{"compound": "CoRuF6", "space_group": "No. 2", "method": "r2SCAN+U", "heat of formation [eV atom⁻¹]": -2.1}
{"compound": "LuPdB", "space_group": "No. 194", "method": "r2SCAN meta-GGA", "atomic volume [Å3/atom]": 16}
{"compound": "Li2Mn3V2F12", "space_group": "No. 149", "method": "DFT (PBE)", "volumetric mass density [g/cc]": 3.62, "energy relative to competing phases [meV/atom]": 122, "energy of cohesion [eV atom⁻¹]": 4.54}
{"compound": "Cr2Se2Br", "space_group": "No. 62", "method": "r2SCAN meta-GGA", "maximum magnetic moment on an individual atom [Bohr magnetons]": 3.52, "magnetisation μ_0M [T]": 0.73, "energy of the lowest non-ferromagnetic order relative to the ferromagnetic state [meV per magnetic atom]": 8}
{"compound": "AgHg4O4I", "space_group": "Cc", "method": "r2SCAN+rVV10", "heat of formation [eV atom⁻¹]": -0.4}
{"compound": "Pb6Mg2Ge11O30", "space_group": "No. 148", "method": "r2SCAN+rVV10", "heat of formation [eV atom⁻¹]": -1.8}
{"compound": "zirconium(IV) selenide (ZrSe2)", "space_group": "No. 58", "method": "DFT (PBE)", "heat of formation [eV atom⁻¹]": -1.2}
{"compound": "mercury diiodide (HgI2)", "space_group": "No. 31", "method": "r2SCAN+D4", "atomic volume [Å3/atom]": 41, "measured": "HgI2 (P42/nmc): volume = 39.46 Å³/atom (diffraction)"}